First-principles data

F6 Fr2 Hf1 in P-3m1, no. 164; PBEsol; volume per atom 20 A^3/atom
Al1 Ga1 In2 Se4 in P1, no. 1, (001) biaxial strain, ε = +0.8%; r2SCAN; volume per atom 28 A^3/atom
Zr2InN in P63/mmc, +0.75% biaxial strain in the (0001) plane; HSE06; volume per atom 17 A^3/atom
Mo2 Nb3 in I4/mmm, no. 139; PET-OMAD-S (machine-learned potential); volume per atom 17 A^3/atom
alpha-silver gallium oxide in R-3m, no. 166, at 2.5 GPa; r2SCAN; volume per atom 12 A^3/atom; vs measured: AgGaO2 (Pna21) at ambient pressure: volume = 13.59 Å³/atom (293 K, diffraction)
Co3 V2 in I4/mmm, no. 139, at 16 GPa; PBEsol; volume per atom 10 A^3/atom
Ba1 Ca3 Te4 in P4/mmm, no. 123; PBEsol; volume per atom 34 A^3/atom
Ag1 As1 K1 Rb1 in P21/m, no. 11; r2SCAN+D3(BJ)-ATM; volume per atom 31 A^3/atom
2H-niobium diselenide in P63/mmc, no. 194, (0001) biaxial strain, ε = +3%; rVV10; volume per atom 24 A^3/atom; vs measured: unstrained NbSe2 (P63/mmc): volume = 21.44 Å³/atom (diffraction)
Mn3Ag3O4 in R-3m; PET-OMat-S (machine-learned potential) (remark: not the ground state); volume per atom 19 A^3/atom
Be8Se7O in P3m1; r2SCAN; volume per atom 16 A^3/atom
Si6GeCSn4 in C2, +1.2% biaxial strain in the (001) plane; HSE06; volume per atom 23 A^3/atom
Ag1 Pt2 Ta1 in I4/mmm, no. 139; r2SCAN; volume per atom 16 A^3/atom
Mg3 Se5 Te1 Zn3 in P3m1, no. 156; LDA; volume per atom 25 A^3/atom
Ag2 Au1 Ca1 Y2 in I4mm, no. 107; PBEsol; volume per atom 23 A^3/atom
As6 Ga5 In3 P2 in R3m, no. 160, (0001) biaxial strain, ε = +1.6%; r2SCAN; volume per atom 25 A^3/atom
Mg2 S4 Se1 Zn3 in I-4m2, no. 119; LDA; volume per atom 20 A^3/atom
Au1 Br2 Cl2 K2 in Cmmm, no. 65, (001) biaxial strain, ε = -1.5%; HISS+SOC; volume per atom 31 A^3/atom
BaIn4Bi2 in C2/m; HSEsol+SOC; volume per atom 30 A^3/atom
Hg3 S4 Zn1 in Amm2, no. 38, at 2 GPa; HSE06; volume per atom 24 A^3/atom
F6 Ge1 H1 Tl1 in P1, no. 1; SevenNet-0 (machine-learned potential); volume per atom 17 A^3/atom
Au1 Ni5 Sn2 in I4/mmm, no. 139; PBEsol; volume per atom 13 A^3/atom
Ag1 Mg2 Pt1 in P4/mmm, no. 123; optB88-vdW; volume per atom 17 A^3/atom
Bi2O2S (bismuth oxysulfide) in Pnnm, no. 58, ε_[001] = +1%, uniaxial; r2SCAN+D3(BJ)+SOC; volume per atom 18 A^3/atom
Co1 Cu1 Ga1 Sc1 in F-43m, no. 216; HSE06 (remark: doubtful: a missing or small moment may come from starting with too little spin, or none); volume per atom 14 A^3/atom
Au1 Cl1 Cs2 in Cmcm, no. 63; PET-MAD-S 1.6 (machine-learned potential); volume per atom 42 A^3/atom
C4 Hf1 Ti3 in Cmmm, no. 65; HISS; volume per atom 11 A^3/atom
Au1 Ga6 La1 in P4/mmm, no. 123, at 20 GPa; optB88-vdW; volume per atom 17 A^3/atom
Ba2 S1 Te1 in R3m, no. 160; PET-OMat-S (machine-learned potential); volume per atom 39 A^3/atom
stannite Cu2CdSiTe4 in I-42m, no. 121; MS1; volume per atom 28 A^3/atom
Mo1 N3 Nb1 Ti1 in Cm, no. 8; PBEsol; volume per atom 10 A^3/atom
Al5 Ga1 N5 Sb1 in R3, no. 146; r2SCAN; volume per atom 13 A^3/atom